{"formula": "Pb6SSeTe4", "sg": "#8", "case": "-3% biaxial strain in the (100) plane", "xc": "DFT-HSE06", "calculated smallest direct gap [eV]": 0.972, "energy relative to the unstrained cell [meV/atom]": 19.89, "mean in-plane stress, positive in tension [GPa]": -3.612}
{"formula": "Cd5Se4Te", "sg": "R3m", "lab value": "CdSe0.8Te0.2 (alloy, P63mc): band gap 1.56 eV (film, optical absorption)", "xc": "DFT-HSE06", "calculated smallest direct gap [eV]": 0.874}
{"formula": "Ge2Bi2Te5", "sg": "#8", "xc": "DFT-PBEsol", "remark": "doubtful: the gap is so narrow that the bands may be crossed or inverted", "calculated smallest direct gap [eV]": 0.310}
{"formula": "C9H8BrNS", "sg": "#2", "xc": "CAM-B3LYP", "calculated smallest direct gap [eV]": 5.973}
{"formula": "CaAu2SiSe4", "sg": "#23", "xc": "DFT-r2SCAN", "calculated smallest direct gap [eV]": 2.117}
{"formula": "Sc2Hg3Sb4", "sg": "P-43m", "case": "+1.2% uniaxial strain along [110]", "xc": "DFT-HSE06", "calculated smallest direct gap [eV]": 1.075}
{"formula": "C26H26F2N2S3", "sg": "#2", "xc": "TM", "calculated smallest direct gap [eV]": 1.142}
{"formula": "silica", "sg": "#1", "case": "+1% uniaxial strain along [100]", "lab value": "unstrained SiO2 (P42/mnm): optical gap 8.75 eV (single crystal, 290 K, optical absorption threshold)", "xc": "DFT-PBEsol", "remark": "doubtful: it relaxed to a cell whose proportions differ from the given one's by over 8%", "calculated smallest direct gap [eV]": 5.743}
{"formula": "Y3TaO7", "sg": "#63", "case": "+4.5% shear strain between [001] and [100]", "xc": "DFT-PBEsol", "calculated smallest direct gap [eV]": 3.500}
{"formula": "Al5P4Sb", "sg": "#160", "case": "-0.75% uniaxial strain along [0001]", "xc": "DFT-r2SCAN", "calculated smallest direct gap [eV]": 1.107}
{"formula": "HgZn4S2Se3", "sg": "#160", "case": "-2.4% biaxial strain in the (10-10) plane", "xc": "DFT-HSE06", "calculated smallest direct gap [eV]": 1.866, "energy relative to the unstrained cell [meV/atom]": 9.625, "mean in-plane stress, positive in tension [GPa]": -2.740}
{"formula": "AlAsSSe3", "sg": "P1", "case": "-0.8% uniaxial strain along [010]", "xc": "GW (G0W0 from r2SCAN)", "calculated smallest direct gap [eV]": 2.651}
{"formula": "monoclinic AlNbO4", "sg": "C2/m", "case": "+0.8% uniaxial strain along [010]", "xc": "PBE0@PBE", "calculated smallest direct gap [eV]": 6.468}
{"formula": "Ca2ScTaO6", "sg": "#225", "case": "on the lattice of Ca2ScBiO6", "xc": "DFT-HSE06", "remark": "doubtful: two programs disagree under PBEsol", "calculated smallest direct gap [eV]": 4.659}
{"formula": "Ag3PS4", "sg": "Pmn21", "case": "-3.6% uniaxial strain along [010]", "lab value": "unstrained Ag3PS4 (Pmn21): band gap 2.43 eV (powder, diffuse reflectance)", "xc": "mTASK", "calculated smallest direct gap [eV]": 2.550}
{"formula": "Lu2CN2O2", "sg": "P-3m1", "xc": "DFT-HSE06", "calculated smallest direct gap [eV]": 5.218}
{"formula": "NaAgI6", "sg": "P-1", "case": "+1.5% biaxial strain in the (001) plane, other dimensions held", "xc": "LC-ωPBE", "remark": "doubtful: it relaxed to a cell whose proportions differ from the given one's by over 8%", "calculated smallest direct gap [eV]": 5.487, "energy relative to the unstrained cell [meV/atom]": 0.935, "mean in-plane stress, positive in tension [GPa]": 0.192}
{"formula": "LiAgSn2Te2F2", "sg": "#115", "xc": "DFT (LDA)", "calculated smallest direct gap [eV]": 1.303}
{"formula": "Cs3Rb2CuBiSb", "sg": "#160", "case": "at 4 GPa", "xc": "DFT-HSE06", "calculated smallest direct gap [eV]": 1.969, "hole mass (harmonic mean over directions) [m_e]": 0.948}
{"formula": "TeSe", "sg": "#1", "lab value": "Se0.5Te0.5 (alloy, P3121): optical gap 0.75 eV (approximate, nominal composition, optical absorption)", "xc": "MN15-L", "calculated smallest direct gap [eV]": 1.426}
{"formula": "ZrSn3Se8", "sg": "P-3m1", "xc": "DFT (LDA)", "remark": "doubtful: the gap is so narrow that the bands may be crossed or inverted", "calculated smallest direct gap [eV]": 0.198}
{"formula": "Pb3CdSnTe5", "sg": "R3m", "case": "+1.6% biaxial strain in the (0001) plane", "xc": "DFT-HSE06", "calculated smallest direct gap [eV]": 0.980}
{"formula": "HgTlN3O6", "sg": "#146", "xc": "DFT-HSE06", "calculated smallest direct gap [eV]": 3.660}
{"formula": "ScBi2SeS3Cl", "sg": "#8", "case": "-0.75% biaxial strain in the (001) plane", "xc": "DFT-HSE06", "remark": "doubtful: a label or description may not fit the structure that was computed", "calculated smallest direct gap [eV]": 2.897, "energy relative to the unstrained cell [meV/atom]": 1.220, "mean in-plane stress, positive in tension [GPa]": -0.810}
{"formula": "NiAs-type magnesium telluride", "case": "+1% uniaxial strain along [11-20]", "lab value": "unstrained MgTe (F-43m): band gap 3.5 eV (quoted in the Experimental column of Table 1)", "xc": "DFT-HSE06", "calculated smallest direct gap [eV]": 2.671, "hole mass (harmonic mean over directions) [m_e]": 0.306, "energy relative to the unstrained cell [meV/atom]": 0.530, "uniaxial stress, positive in tension [GPa]": 0.615}
{"formula": "Ba2AgLiTe2F2", "sg": "P-4m2", "case": "+4.5% shear strain between [001] and [100]", "xc": "GW (G0W0 from HSE06)", "calculated smallest direct gap [eV]": 3.501, "median energy of the optical transitions [eV]": 6.427}
{"formula": "trigonal Se", "sg": "P3121", "case": "+3% shear strain between [11-20] and [0001]", "lab value": "unstrained Se (P3221): smallest direct gap 1.95 eV (at an unstated temperature); unstrained Se (trigonal, P3121): hole mass 1.4 m_e (density-of-states)", "xc": "HSE06+D3", "calculated smallest direct gap [eV]": 2.324, "hole mass (harmonic mean over directions) [m_e]": 0.479, "median energy of the optical transitions [eV]": 4.979, "energy relative to the unstrained cell [meV/atom]": 0.999, "shear stress [GPa]": 0.368}
{"formula": "Cs6TeSO8F2", "sg": "#216", "case": "+3% biaxial strain in the (111) plane, other dimensions held", "xc": "DFT-HSE06", "calculated smallest direct gap [eV]": 4.024, "energy relative to the unstrained cell [meV/atom]": 5.643, "mean in-plane stress, positive in tension [GPa]": 1.286}
{"formula": "KLiNb2S6", "sg": "#146", "case": "+2% biaxial strain in the (10-10) plane", "xc": "DFT-r2SCAN", "calculated smallest direct gap [eV]": 1.582}
{"formula": "NaLiNb2Te4", "sg": "#164", "case": "on the lattice of NaLiNb2Se4", "xc": "DFT-HSE06", "calculated smallest direct gap [eV]": 1.633}
{"formula": "C6H12N3OP", "sg": "R3m", "case": "at 4 GPa", "xc": "HSE12s", "calculated smallest direct gap [eV]": 5.826, "hole mass (harmonic mean over directions) [m_e]": 1.786}
{"formula": "Cs6H2ClF3", "sg": "#8", "xc": "DD-r2SCANH+SOC", "calculated smallest direct gap [eV]": 6.163}